DFT results

r2SCAN meta-GGA predicts that ordered SnSe0.5S1.5 in #1 has a volume per atom of 29.8 Å^3/atom.

GGA-PBEsol gives WMoSi4 in Cmmm a volume per atom of 13.3 Å^3/atom.

GGA-PBEsol predicts that HfSnS4 in #74 has a volume per atom of 22.8 Å^3/atom.

GGA-PBEsol predicts that hexagonal close-packed yttrium has a volume per atom of 31.2 Å^3/atom. Measurements on Y (P63/mmc) find a volume of 33.01 Å³/atom (diffraction).

PET-OMat-S (machine-learned potential) gives rock salt caesium iodide a volume per atom of 60.7 Å^3/atom. Experimentally, CsI (Pm-3m) has a volume of 47.62 Å³/atom (diffraction).

MACE-MPA-0+D3(BJ) (machine-learned potential) predicts that ordered Ga0.5Al0.5As0.5P0.5 in #6 has a volume per atom of 21.5 Å^3/atom.

GGA-PBE predicts that CuTiSn in P63mc has a volume per atom of 17.1 Å^3/atom.

SevenNet-0 (machine-learned potential) predicts that Ba2Pd4BiAs3 in #107 has a volume per atom of 25.0 Å^3/atom.